Computed values

compound	symmetry	case	functional	result	expt.
NaIr2Si2	I4/mmm	-	r2SCAN	ΔE$_{f}$ -0.7 eV/atom	-
TiAlB$_{4}$	P6/mmm, #191	-	r²SCAN, from the optical spectrum	plasma frequency of the conduction electrons 5.34 eV	-
tetragonal tin monophosphide	-	-	PBEsol	resistivity ρ at 300 K 8 μΩ-cm	-
yttrium orthoaluminate	Pnma, #62	-	r2SCAN	net magnetic moment μ 0.0 Bohr magnetons per atom	-
LiPb$_{2}$Br$_{5}$	C2/c, #15	-	r²SCAN+rVV10	frequency of the softest optical mode at the Brillouin-zone center 31 cm-1; max. Gamma-point phonon frequency (incl. LO/TO splitting) 272 cm-1; average frequency of the IR-active modes 44 cm-1	-
Nb2IrPt2Sn3	Imm2	-	r2SCAN	atomic volume 22 Å³ per atom	-
antimony trioxide	P2$_{1}$/m, #11	-	r²SCAN with spin-orbit coupling	E$_{g}$ (r2SCAN+SOC) 3.03 eV	Sb2O3 (Fd-3m): optical gap = 4.0 eV (roughly, for indirect transitions, at an unstated temperature, by optical measurements)
LaMoN$_{3}$	R3c, #161	-	r2SCAN	mass per unit volume 7.00 g/cm³; cohesive energy E$_{c}$ 5.88 eV/atom	-
manganese gallium nitride	Pm$\bar{3}$m, #221	-	r2SCAN	degree of current spin polarization (negative when minority-spin dominated) 16 %; minimum plasma frequency over all directions 4.47 eV; plasma frequency maximized over polarization directions 4.47 eV; ρ × λ 11.4 10⁻¹⁶ Ω m²; (ρλ)_min (best transport axis) 11.4 10⁻¹⁶ Ω m²; worst-axis ρλ product 11.4 10⁻¹⁶ Ω m²	-
Al3AsS3	Pmm2	gap: HSE06, wavelength: 589, thickness: 500	r²SCAN with independent particles and HSE06's gap, at 589 nm	n at 589 nm (for ħω < direct E$_{g}$) 2.39; double refraction at 589 nm (if that is longer than the direct-gap wavelength) 0.017	-
RaTeI	C2/m, #12	-	HSE06	theoretical bandgap 1.6 eV	-
Na$_{2}$CaHg	P4mm, #99	-	r²SCAN+rVV10	mass per unit volume 3.76 g/cm³; decomposition energy (negative if stable) 29 meV per atom; cohesive energy E$_{c}$ 1.58 eV/atom; density of states at the Fermi energy 0.50 per eV per atom	-
rocksalt yttrium nitride	Fm$\bar{3}$m, #225	-	r²SCAN+rVV10, averaged at 300 K	direction-averaged hole mass 0.50 m_0	-
NbPt3	P21/m	-	r2SCAN	degree of current spin polarization (negative when minority-spin dominated) 0.0 %; minimum plasma frequency over all directions 2.11 eV; plasma frequency maximized over polarization directions 3.42 eV; ρ × λ 24.1 10⁻¹⁶ Ω m²; (ρλ)_min (best transport axis) 16.5 10⁻¹⁶ Ω m²; worst-axis ρλ product 39.2 10⁻¹⁶ Ω m²	-
Ba$_{2}$InO$_{3}$Br	P4/nmm, #129	-	r2SCAN	net magnetic moment μ 0.0 Bohr magnetons per atom	-
LiMg$_{2}$Ga$_{3}$	Cmmm, #65	-	r2SCAN	net magnetic moment μ 0.0 Bohr magnetons per atom	-